Calculated properties

| crystal | symmetry | experimental value | theory | volume [Å³/atom] |
|---|---|---|---|---|
| Cs4MnCl6 | #167 | - | r2SCAN+U+rVV10 | 34.5 |
| rock-salt ZrO | Fm-3m | volume = 12.33 Å³/atom (diffraction) | r2SCAN+rVV10 | 11.9 |
| BaY2Mg2C3 | P4mm | - | r2SCAN | 23.7 |
| Ag2CuSO3F4 | #1 | - | r2SCAN | 13.8 |